Calculated properties

Formula & Symmetry & System & Functional & Remark & Result & lab value \\
\hline
Sc2YGdO6 & Pmn2_1 & - & SCAN+rVV10 & doubtful: it includes the strain energy of another functional's geometry & energy of mixing from GdScO3 and YScO3 in the Pnma structure 0.325 meV/atom & - \\
Al2Ga5ScN8 & Cm & - & r2SCAN+rVV10 & - & computed widest gap near the Fermi level 2.884 eV; computed gap between filled and empty levels 2.884 eV & - \\
Ni3Rh & I4/mmm & (100) facet, 7.1 Å film & PBEsol & - & density of states within about 0.2 eV of the Fermi level 1.693 states/eV per atom; spin polarisation near the Fermi level -53.73 %; largest spin moment on one atom 0.822 μB & - \\
Y6BSe3S2 & C2/m & (010) facet, 17.6 Å film & HISS & - & work function 2.29 eV & - \\
Ti3ZrO8 & P-4m2 & neutral vacancy on the Ti sublattice (site 1 of 2), 48-atom cell, from the pure elements & optPBE-vdW & doubtful: it includes the strain energy of another functional's geometry & defect formation energy 15.81 eV & - \\
ZrWO4 & I41/amd & (110) surface, 3.5 Å film & PET-OMAD-S (machine-learned potential) & - & surface energy 1.03 J/m2 & - \\
enargite-type Cu3PSe4 & - & Bi replacing P, 1 in 4 & HSE06 & doubtful & computed widest gap near the Fermi level 0.646 eV & undoped Cu3PSe4 (Pmn21): band gap 1.4 eV (powder, 295 K, diffuse reflectance) \\
Cd3SeTe2 & Cc & - & HSE06 & - & energy of formation -0.65 eV/atom & - \\
SnSi4C2Ge3 & Imm2 & - & PBEsol & - & energy of formation 0.27 eV/atom & - \\
V3S4 & P6_3/m & Cl replacing S (4-fold site), 12.5% Cl & r2SCAN & - & density of states within about 0.4 eV of the Fermi level 0.394 states/eV per atom & - \\
AlPdCaSi2 & I-4m2 & (100) facet, 4.1 Å film & HSE06 & - & work function 3.88 eV & - \\
Hg5ZnTe6 & P31m & - & PBEsol & - & energy of mixing from ZnTe and HgTe in the P63mc structure 4.059 meV/atom & - \\
V7Al & R-3m & Tl substituting for Al, 1 in 4 & SevenNet-l3i5 (machine-learned potential) & - & substitution energy 2.20 eV & - \\
Ag6Au7 & R-3m & (10-11) facet, 13.9 Å film & PET-OMat-S (machine-learned potential) & - & surface energy 0.64 J/m2 & - \\
AlLuH6 & Fm-3m & - & mTASK & - & mean electron mass 0.90 m_e & - \\
HfTiN2 & I41/amd & - & PBEsol+DMFT & - & largest lasting moment of a d shell in the paramagnet 0.157 μB; largest instantaneous moment of a d shell 1.464 μB; mass enhancement of the quasiparticles 1.196 & - \\
ZrHf5C2N4 & P-3m1 & neutral vacancy on the Hf sublattice (site 2 of 3), 36-atom cell, from the pure elements & r2SCAN & - & defect formation energy 1.75 eV & - \\
Zn2SiO4 & I-42m & - & LDA & - & volume 11.7 Å³/atom & Zn2SiO4 (R-3): volume 12.52 Å³/atom (diffraction) \\
CaSiO3-walstromite & - & In replacing Ca (site 3 of 3), 1 in 6 & HSE06 & - & net spin moment of the cell 1 μB; largest spin moment on one atom 0.239 μB & - \\
Al4CuNi2 & Amm2 & (010) facet, 6.9 Å film & HSE06 & doubtful: it includes the strain energy of another functional's geometry & surface energy 1.95 J/m2 & - \\
VHf3S8 & P2/m & Ta replacing Hf (site 1 of 3), 1 in 6 & r2SCAN+D3(BJ) & - & density of states within about 0.4 eV of the Fermi level 0.305 states/eV per atom; spin polarisation near the Fermi level 57.52 %; net spin moment of the cell 2.439 μB; largest spin moment on one atom 1.324 μB & - \\
PtV3Hf2 & R-3m & - & HSEsol & - & density of states within about 0.4 eV of the Fermi level 0.569 states/eV per atom & - \\
Cd5SSe4 & I-4 & (100) surface, 14.3 Å film & HSE06 & - & computed smallest direct gap 1.436 eV & - \\
VInSe2 & P-6m2 & Zn replacing In, 1 in 9 & r2SCAN & - & density of states within about 0.4 eV of the Fermi level 0.544 states/eV per atom & - \\